{"compound": "gamma′-Ni3Al", "space_group": "Pm-3m", "method": "RPBE", "speed of sound for longitudinal waves [km/s]": 6.21, "transverse sound velocity [km/s]": 3.39, "Debye temp. [K]": 488, "experimental value": "Debye temperature = 438 K (single crystal, from elastic constants, from elastic moduli, Leibfried method)"}
{"compound": "kagome Fe3Sn2", "space_group": "R-3m", "method": "BEEF-vdW", "speed of sound for longitudinal waves [km/s]": 4.48, "transverse sound velocity [km/s]": 2.60, "Debye temp. [K]": 336}
{"compound": "alpha-Zr", "method": "vdW-DF2", "speed of sound for longitudinal waves [km/s]": 4.66, "transverse sound velocity [km/s]": 2.32, "Debye temp. [K]": 265, "experimental value": "longitudinal speed of sound = 4650 m/s (hexagonal, 298 K), transverse speed of sound = 2.36 km/s, Debye temperature = 291 K (compiled low-temperature limit)"}
{"compound": "erbium aluminum garnet (Er3Al5O12)", "method": "DFT-LDA", "speed of sound for longitudinal waves [km/s]": 7.30, "transverse sound velocity [km/s]": 4.16, "Debye temp. [K]": 633, "experimental value": "Debye temperature = 630 K"}
{"compound": "fcc Rh", "method": "optB86b-vdW", "speed of sound for longitudinal waves [km/s]": 6.31, "transverse sound velocity [km/s]": 3.61, "Debye temp. [K]": 496, "experimental value": "longitudinal speed of sound = 6190 m/s, transverse speed of sound = 3.64 km/s (polycrystal), Debye temperature = 480 K (0 K)"}
{"compound": "YAuGe", "space_group": "P63mc", "method": "DFT (PBE)", "speed of sound for longitudinal waves [km/s]": 4.05, "transverse sound velocity [km/s]": 2.22, "Debye temp. [K]": 265, "experimental value": "Debye temperature = 289 K (calorimetric, T^3 term of the low-temperature specific heat)"}
{"compound": "α-CsCl", "space_group": "Pm-3m", "method": "rVV10", "speed of sound for longitudinal waves [km/s]": 3.06, "transverse sound velocity [km/s]": 1.73, "Debye temp. [K]": 176, "experimental value": "longitudinal speed of sound = 2.839 km/s (CsCl structure, polycrystal, derived from elastic constants and density, VRH average), transverse speed of sound = 1.586 km/s (CsCl type, 298 K, Hill average from single-crystal constants, ultrasonic pulse), Debye temperature = 175 K"}
{"compound": "YbB6", "space_group": "Pm-3m", "method": "DFT (PBE)", "speed of sound for longitudinal waves [km/s]": 6.82, "transverse sound velocity [km/s]": 3.80, "Debye temp. [K]": 531, "experimental value": "Debye temperature = 450 K (diffraction, x-ray)"}
{"compound": "CaMgSi", "space_group": "Pnma", "method": "BLYP", "speed of sound for longitudinal waves [km/s]": 6.65, "transverse sound velocity [km/s]": 4.13, "Debye temp. [K]": 472}
{"compound": "rhombohedral B4C", "space_group": "R-3m", "method": "BEEF-vdW", "speed of sound for longitudinal waves [km/s]": 13.7, "transverse sound velocity [km/s]": 8.53, "Debye temp. [K]": 1429, "experimental value": "longitudinal speed of sound = 13800 m/s (rhombohedral, 300 K, nominally B4C), transverse speed of sound = 8.78 km/s (ceramic, 298 K, hot-pressed, 97% purity, about 99% dense, unstressed, ultrasonic pulse-echo), Debye temperature = 1370 K (calorimetric)"}
{"compound": "rock-salt TiN", "space_group": "Fm-3m", "method": "optB88-vdW", "speed of sound for longitudinal waves [km/s]": 10.0, "transverse sound velocity [km/s]": 5.95, "Debye temp. [K]": 922, "experimental value": "longitudinal speed of sound = 9.4 km/s (Brillouin scattering), transverse speed of sound = 5.72 km/s (Brillouin scattering), Debye temperature = 636 K (B1, calorimetric, computed per mole of metal atoms only, low-temperature specific heat)"}
{"compound": "Nb2AlC MAX phase", "space_group": "P63/mmc", "method": "revTPSS", "speed of sound for longitudinal waves [km/s]": 7.34, "transverse sound velocity [km/s]": 4.34, "Debye temp. [K]": 587, "experimental value": "longitudinal speed of sound = 7.125 km/s (polycrystal, ultrasonic speeds of sound), transverse speed of sound = 4306 m/s (211 MAX phase), Debye temperature = 577 K (polycrystal, from elastic constants, ultrasonic speeds of sound)"}
{"compound": "cubic GaSb", "method": "r²SCAN+D3", "speed of sound for longitudinal waves [km/s]": 4.29, "transverse sound velocity [km/s]": 2.51, "Debye temp. [K]": 270, "experimental value": "longitudinal speed of sound = 4.26 km/s (298 K), transverse speed of sound = 2.52 km/s, Debye temperature = 265 K"}
{"compound": "Mo", "space_group": "Im-3m", "method": "r2SCAN meta-GGA", "speed of sound for longitudinal waves [km/s]": 6.60, "transverse sound velocity [km/s]": 3.53, "Debye temp. [K]": 467, "experimental value": "longitudinal speed of sound = 6250 m/s, or 6.25 km/s (298 K), transverse speed of sound = 3.49 km/s, Debye temperature = 379 K (calorimetric)"}
{"compound": "Na3Si17", "space_group": "Fd-3m", "method": "MS2", "speed of sound for longitudinal waves [km/s]": 8.30, "transverse sound velocity [km/s]": 4.81, "Debye temp. [K]": 588, "experimental value": "Debye temperature = 575 K (type-II clathrate, calorimetric, heat capacity)"}
{"compound": "clathrate-I Ba4Au3Ge20", "method": "PBE+D3", "speed of sound for longitudinal waves [km/s]": 3.76, "transverse sound velocity [km/s]": 1.92, "Debye temp. [K]": 222, "experimental value": "Debye temperature = 251 K (type-I clathrate, diffraction, powder XRD ADPs)"}